* Mg3BN3 in P4/mmm, tetragonal, at 4 GPa: hybrid DFT (HSE06) calculated band gap Eg 1.3 eV
* L21 Co2MnGa, +4.5% uniaxial strain along [111]: LAK calculated band gap Eg 0.0 eV; vs experiment: unstrained Co2MnGa (L2_1 full Heusler, Fm-3m): band gap 0 eV (metallic, no gap)
* LaAuZn2Ge in I4mm, tetragonal: HISS calculated band gap Eg 0.0 eV
* MgZn6Te7 in R3m, rhombohedral: hybrid DFT (HSE06) calculated band gap Eg 2.3 eV
* Y2AsTe in R-3m, on the lattice of Y2PTe: DFT (PBEsol) calculated band gap Eg 0.0 eV
* ScCuIn in F-43m, on the lattice of ScZnIn: r²SCAN+rVV10 calculated band gap Eg 0.0 eV
* NbIrAgAl in F-43m, cubic: HISS (remark: doubtful) calculated band gap Eg 0.7 eV
* ordered Mg0.2Cd0.8S in R3m, rhombohedral: PBE0 calculated band gap Eg 3.0 eV
* BaScGeF in P4/nmm, -1% biaxial strain in the (110) plane: WC calculated band gap Eg 0.5 eV
* LaBiO2Se in P21/m, monoclinic, +1.5% uniaxial strain along [001]: DD-r²SCANH calculated band gap Eg 3.4 eV
* RuCuZn2 in Fm-3m: hybrid DFT (HSE06) calculated band gap Eg 0.0 eV
* Zn2CdHgS3Se in Pm, monoclinic, +2.4% biaxial strain in the (001) plane: evGW0@r²SCAN calculated band gap Eg 1.6 eV
* MgPb2SnS4 in C2/m, monoclinic: HISS+SOC calculated band gap Eg 0.7 eV
* Ti2Ag in I4/mmm, -1.5% uniaxial strain along [001], other dimensions held: LAK calculated band gap Eg 0.0 eV
* Sr4As2ClBr in P2/m, monoclinic: hybrid DFT (HSE06) calculated band gap Eg 2.1 eV
* 1T-HfS2 in P-3m1: HSE06+D3(BJ) calculated band gap Eg 1.8 eV; vs experiment: band gap 1.96 eV (n-type)
* BaZn3Al4 in P4/mmm, tetragonal: vdW-DF3-opt1 calculated band gap Eg 0.0 eV
* Cd2Mg3STe4 in R3m: hybrid DFT (HSE06) calculated band gap Eg 1.6 eV
* NaAg3SiSe4 in P-43m, cubic, on the lattice of NaAg3TiSe4: DFT (PBEsol) calculated band gap Eg 0.3 eV
* beta-ZrSi in Cmcm, orthorhombic, +3% biaxial strain in the (010) plane, other dimensions held: HISS calculated band gap Eg 0.0 eV; vs experiment: unstrained ZrSi (phase not stated): band gap 0 eV (metallic, no gap)
* Li2Ga2Se3S in C2, monoclinic: DFT (PBEsol) calculated band gap Eg 2.3 eV
* AgAlSe2 in P-4m2, tetragonal, -0.75% biaxial strain in the (001) plane: r²SCAN+SOC calculated band gap Eg 1.3 eV; vs experiment: unstrained AgAlSe2 (I-42d): band gap 2.55 eV
* Al2C in P63/mmc, hexagonal: HSE06+D3(BJ) calculated band gap Eg 0.4 eV
* MoPd3 in Pmm2, orthorhombic: DFT (r2SCAN) calculated band gap Eg 0.0 eV
* Hf2ZrSe5S in Cm, monoclinic: vdW-DF2 calculated band gap Eg 0.6 eV
* Cd2Sn2P3Sb in C2, monoclinic: hybrid DFT (HSE06) calculated band gap Eg 0.8 eV
* alpha-Zn2V2O7 in C2/c, -1.5% uniaxial strain along [001], other dimensions held: DFT (r2SCAN) calculated band gap Eg 2.7 eV
* wurtzite InSb: hybrid DFT (HSE06) (remark: doubtful: the gap is so narrow that the bands may be crossed or inverted) calculated band gap Eg 0.1 eV; vs experiment: InSb (cubic, F-43m): band gap 0.18 eV (300 K)
* Ti3V3Mo2WCo3 in Imm2: r²SCAN+rVV10 calculated band gap Eg 0.0 eV
* C15 ZrCr2 in Fd-3m, cubic: mBEEF calculated band gap Eg 0.0 eV
* MgTlF3 fluoroperovskite, at 2 GPa: hybrid DFT (HSE06) calculated band gap Eg 5.2 eV
* TaRuC in P-62m, hexagonal, on the lattice of ZrRuC: LAK calculated band gap Eg 0.0 eV